Simulation summary

According to PBE+D3(BJ), CdAl2S4 in I-4 (at 4 GPa) has an average electron effective mass of 0.37 mₑ.

At the r2SCAN+D3(BJ) level, CGe in P6_3/mmc shows a volume of 10.3 Å^3/atom.

At the r2SCAN+D3(BJ) level, AlB2Ga3N6 in Cm (pressure: 2.5 GPa) (remark: doubtful: the result may have an error that comes from the set-up or the analysis) shows a d_max from N to its first coordination shell of 1.870 Å.

According to PET-OMAD-S (machine-learned potential), L12-ordered Au3Cu has a volume of 15.6 Å^3/atom. In experiments on it, the volume is 17.07 Å³/atom (diffraction).